First-principles data

Ag-Cu-In compound Ag₂CuIn (space group P3m1), +1.5% (0001) biaxial strain
functional: PET-MAD-S 1.6 (machine-learned potential)
atomic volume: 18 Å³/atom

HfTi₃O₈ (hafnium titanium oxide) (space group Cm), -2% (100) biaxial strain
functional: DFT (PBEsol)
atomic volume: 12 Å³/atom

V₆GeSi (space group Pm3̄), -2.4% [001] uniaxial strain
functional: SevenNet-l3i5 (machine-learned potential)
atomic volume: 13 Å³/atom

violarite (Ni₂FeS₄)
functional: MACE-MPA-0 (machine-learned potential)
atomic volume: 15 Å³/atom
measured: volume 15.14 Å³/atom (diffraction)